Formula; Symmetry; System; Theory; Remark; Result; experimental value
Au2BiSb3; R-3; -; r2SCAN; -; bulk modulus 78 GPa; -
Ga2SiO4; P63; no spin; r2SCAN; -; "density 3.70 g/cm³; cohesive energy 5.20 eV/atom"; -
CdSe; Fm-3m; -; B3LYP; -; calculated band gap 0.53 eV; CdSe (hexagonal (α)): band gap 1.7 eV (direct)
AgGeAsS; R3m; -; r2SCAN; -; net moment 0.00 μB/atom; -
NaSbBr4; P2/c; (11-1) facet; r2SCAN+rVV10; -; ionization energy 6.55 eV; -
Na4CuO3; Cc; -; HSE06; the magnetic order is undecided; net moment 0.12 μB/atom; -
sudovikovite (PtSe2); -; -; vdW-DF-cx; -; "density 9.76 g/cm³; energy above competing phases -94 meV/atom; states at Fermi level 0.27 per eV per atom"; density 9.53 g/cm³
TiPd5Si; P4/mmm; -; phonons alone in PBEsol, at 300 K; -; mean free path of electrons at 300 K 16.3 nm; -
Ag2InGaTe2Se2; C2; -; r2SCAN, without spin-orbit coupling, averaged at 300 K, over all directions; -; mean hole mass 0.71 mₑ; -
KNaLaNbO5; P4/nmm; -; r2SCAN; -; volume 15.4 Å³/atom; volume 15.55 Å³/atom (diffraction)
SrTe3O8; P42/m; -; r2SCAN; -; "density 6.24 g/cm³; energy above competing phases -24 meV/atom; cohesive energy 4.15 eV/atom"; -
InSiTe3; P-31m; interstitial H; the study of a defect (r2SCAN+rVV10, against HSE06's band edges); -; defect's formation energy in mid-gap, under the growth that favours it 1.40 eV; -
BiAlO3; Pcca; -; r2SCAN+rVV10; -; net moment 0.00 μB/atom; -
MgTe; F-43m; -; vdW-DF3-opt2; -; "density 3.73 g/cm³; energy above competing phases -421 meV/atom"; MgTe (wurtzite, P63mc): density 3.85 g/cm³
Ba2Pd5Sn3; Ibam; (121) facet; r2SCAN; -; work function 2.74 eV; -
Sc3Rh4Cu; P4/mmm; elements: metals; r2SCAN; -; energy of the cheapest swap of two unlike atoms -0.69 eV; -
V16OSe15; Fmm2; -; r2SCAN; -; "shear modulus 52 GPa; Young's modulus 131 GPa"; -
AgBiMo2O8; C2/m; -; r2SCAN+rVV10; -; net moment 0.00 μB/atom; -
TlPaO3; Pm-3m; (210) surface; r2SCAN; -; surface energy 0.94 J/m2; -
chalcopyrite ZnSiP2; I-42d; -; derived from a search for surface states (r2SCAN+rVV10); may differ on a face or cut of like energy; share of the crystal's semilocal gap that the face keeps 65 %; -
Ta2V3Si; P63/mmc; -; PBEsol; -; volume 14.3 Å³/atom; -
ScHf2N3; P-3m1; -; r2SCAN; -; "elongation of the equilibrium shape 1; flatness of the equilibrium shape 1.01; share of the equilibrium shape on its main form of face 98 %; mean surface energy of the equilibrium shape 1.651 J/m²; formation energy of a 5 nm particle -1.859 eV per atom; sphericity of the equilibrium shape 0.81"; -
Si2Se; Cmcm; -; r2SCAN+D4; -; "elongation of the equilibrium shape 1.22; flatness of the equilibrium shape 5.98; share of the equilibrium shape on its main form of face 78 %; mean surface energy of the equilibrium shape 0.29 J/m²; formation energy of a 5 nm particle -0.109 eV per atom; sphericity of the equilibrium shape 0.54"; -
LaAg2Bi2; Cmcm; -; r2SCAN+rVV10; -; volume 25.8 Å³/atom; -